Simulation summary

As measured, Cu2HgSnS4 (I-42m) has a band gap of 0.9 eV (powder, diffuse reflectance). We ran HSE06 on Cu2HgSnS4 (space group I-42m) and found that its calculated band gap is 0.80 eV.
When Cu7Ni4Li (space group P-1, #2) is calculated with r²SCAN, the density is 8.63 g/cm³, the energy above competing phases is 32 meV/atom, the cohesive energy is 3.93 eV/atom and the states at Fermi level is 0.54 per eV per atom.
We ran HSE06 on NaTbSi2O6 (space group P-1) (remark: 4f levels left out) and found that its calculated band gap is 6.00 eV.
We ran r²SCAN, without spin-orbit coupling, at 300 K on ZnDyAsO (space group P4/nmm, #129) and found that its density-of-states mass of the electrons is 0.80 mₑ and its density-of-states mass of the holes is 2.74 mₑ.
When Zn2Si2SbAs3 (space group C2, #5) is calculated with r²SCAN+rVV10, the density is 4.89 g/cm³, the energy above competing phases is 30 meV/atom and the cohesive energy is 3.30 eV/atom.
When Bi3La4 (space group I-43d, #220) is calculated with r²SCAN+rVV10, the energy of formation is -1.13 eV per atom.
In the lab, Zn0.8Mg0.2O (alloy, wurtzite, P63mc) shows an optical gap of 3.75 eV (film, 300 K, nominal composition, Mg fraction 0.1725 by EDX, Tauc plot of absorption). When MgZn4O5 (space group Cmc21) is calculated with r²SCAN, the calculated band gap is 1.73 eV.
When a Mo8BrF47(103) slab (space group I4mm, #107) is calculated with r²SCAN+rVV10 (remark: perhaps lowered by a distortion), the surface energy is 0.04 J/m².
When Ho5Sb4Se (space group I4/m, #87) is calculated with r²SCAN+rVV10, the bulk modulus is 72 GPa.
When Ta2Bi4O11 (space group P-1, #2) is calculated with HSE06, the electronic permittivity is 5.20, the lowest optical vibration at Γ is 43 cm⁻¹ and the highest vibration at Γ, with the longitudinal shift is 917 cm⁻¹.
As measured, Zr3N4 (cubic (c-Zr3N4), I-43d) has a band gap of 1.6 eV. As measured, Zr3N4 (phase not stated) has a density of 5.9 g/cm³. We ran HSE06 on o-zirconium(IV) nitride and found that its calculated least direct gap is 0.65 eV, its density is 6.71 g/cm³ and its energy above competing phases is 72 meV/atom.
When Ce2Ni12P7 (space group P-6) is calculated with r²SCAN (remark: the magnetic order is undecided), the largest atomic moment is 0.62 μB, the magnetisation is 0.06 T, the size of the spin polarisation at Fermi level is 16 % and the lead of parallel spins over the best other order is 2 meV per magnetic atom.
We ran r²SCAN+U on Hf2GeO6 (space group C2/m, #12) and found that its density is 9.14 g/cm³ and its energy above competing phases is 151 meV/atom.
When Hf3Zr2Ge3 (space group Cmcm) is calculated with r²SCAN, the energy of formation is -0.81 eV per atom.
When Bi3SbTe2 (space group P-3m1, #164) is calculated with r²SCAN+rVV10, the energy of formation is -0.15 eV per atom.
When ordered HfSe1.5S1.5 (space group Pm, #6) is calculated with r²SCAN+rVV10, the volume is 21.9 Å³ per atom.